Simulation summary

In experiments on GeRu (B20 cubic, P213), the band gap is 0.15 eV (ceramic, electrical resistivity). With rSCAN, we obtain for GeRu [Pm-3m, No. 221] a calculated band gap Eg of 0.00 eV.

Calculations on SnGe8Pb3 [Pmm2] (at 0.5 GPa) with SevenNet-0 (machine-learned potential) (remark: doubtful: it relaxed to a cell whose proportions differ from the given one's by over 8%) yield a cell volume per atom of 29.1 A^3/atom.

Calculations on Ti3Co6NiPt2 [C2/m] with EAM (force field) (remark: doubtful: it relaxed to a cell whose proportions differ from the given one's by over 8%) yield a cell volume per atom of 13.1 A^3/atom.

With r2SCAN meta-GGA, we obtain for CaCsI4Rb [I4mm, No. 107] (remark: without LO-TO splitting) a highest optical phonon frequency at Γ of 190 cm⁻¹.

Calculations on CoCuFe3 [P2/m, No. 10] with PBEsol+DMFT yield a largest paramagnetic-state d-shell local moment at long times of 1.916 Bohr magnetons and a highest instantaneous on-site magnetic moment of the d electrons of 2.419 Bohr magnetons.

Calculations on AgCuSb [P4/nmm, No. 129] with HSE06 hybrid DFT yield an electronic density of states near the Fermi level (within about 0.4 eV) of 0.255 states/eV per atom.

Calculations on AuPdTi6 [Pm-3, No. 200] with SCAN+rVV10 yield an electronic density of states near the Fermi level (within about 0.2 eV) of 1.104 states/eV per atom.

Calculations on Al3CuP2Se2 [P-4m2, No. 115] ((001) biaxial strain, ε = +2%) with HSE06 hybrid DFT yield a calculated band gap Eg of 1.90 eV.

Calculations on CaCu4La [Imm2, No. 44] with DFT (PBEsol) yield a Debye characteristic temperature from elastic data of 244.9 K.

With OFR2, we obtain for Au2GeHgTe4 [I-42m, No. 121] a ΔEf of -0.04 eV/atom.

With DFT (PBEsol), we obtain for CaGeTe2 [R-3m] a static relative permittivity of 40.7.

Calculations on CuPt2Zn [P4/mmm, No. 123] with MACE-MPA-0 (machine-learned potential) yield an incompressibility of 170 GPa.

With r2SCAN meta-GGA, we obtain for CsLaO2 [P63/mmc, No. 194] a cell volume per atom of 21.2 A^3/atom.

Calculations on CuK4O2RbTe [P4/mmm, No. 123] with r2SCAN meta-GGA yield a cell volume per atom of 29.5 A^3/atom.

With MACE-MPA-0 (machine-learned potential), we obtain for PtTa5 [Cmmm, No. 65] an incompressibility of 234 GPa.

Calculations on Co2RuSi2 [I4/mmm, No. 139] ((001) biaxial strain, ε = +2%) with r²SCAN+rVV10 yield a calculated band gap Eg of 0.00 eV.

With HSE06+D3, we obtain for nitrogen dioxide (NO2) [P-1, No. 2] (under an applied pressure of 4 GPa) a calculated band gap Eg of 3.92 eV.

Calculations on CdMoO6Sr2 [I4/m, No. 87] with DFT (PBEsol) yield a conduction-band effective mass of 2.63 m_e.

Calculations on BaHN [Pnma] with PET-MAD-S 1.6 (machine-learned potential) yield a cell volume per atom of 17.6 A^3/atom.

With r²SCAN+D3(BJ), we obtain for BrCl3Se4V4 [Cm, No. 8] a ΔEf of -1.26 eV/atom.

Calculations on MoS4Zr [R3m, No. 160] with rVV10 yield an incompressibility of 50 GPa.

Calculations on AlAs2Ga5P4 [P3m1, No. 156] (uniaxially strained by +2% along [11-20]) with GFN1-xTB (tight binding) yield a cell volume per atom of 24.1 A^3/atom.

Calculations on N6Ti2VZr3 [P-3m1, No. 164] with N12 yield an electronic density of states near the Fermi level (within about 0.4 eV) of 0.500 states/eV per atom.

With r2SCAN meta-GGA, we obtain for CaNPd [P4/mmm, No. 123] an electron-phonon resistivity at 300 K of 6.7 micro-ohm cm.

With r2SCAN meta-GGA, we obtain for LiNi2P2 [I4/mmm, No. 139] ((001) biaxial strain, ε = +3%) a lowest zone-centre optic mode frequency (negative when imaginary) of 135.8 cm⁻¹.

With SevenNet-0 (machine-learned potential), we obtain for AlCo2Ta [Fm-3m, No. 225] (uniaxially strained by -2.25% along [110]) (remark: without LO-TO splitting) a highest optical phonon frequency at Γ of 244 cm⁻¹.

With DFT (PBEsol), we obtain for zirconium dialuminide (ZrAl2) [P6/mmm, No. 191] a lowest zone-centre optic mode frequency (negative when imaginary) of 141.0 cm⁻¹.

Calculations on AgInTe3Zr [P21/m, No. 11] with DFT (PBEsol) yield a ΔEf of -0.51 eV/atom.

With HSE06 hybrid DFT, we obtain for Ag4Al3GaSc4 [Imm2, No. 44] (remark: doubtful: the cell and its end members may not have kept one structure) an energy of mixing ΔE_mix (reference states: ScAgGa and ScAgAl, both in space group P-6m2) of -1.227 meV/atom.

With PBEsol+DMFT, we obtain for Cu4Ti3 [I4/mmm, No. 139] ((001) biaxial strain, ε = +2%) a calculated band gap Eg of 0.00 eV.

Calculations on CuNiRh [P3m1, No. 156] with r2SCAN meta-GGA yield a ΔEf of 0.06 eV/atom.

Calculations on MnFePt2 [I-4m2] with HSE06 hybrid DFT yield a total magnetic moment per atom of 0.20 μB per atom.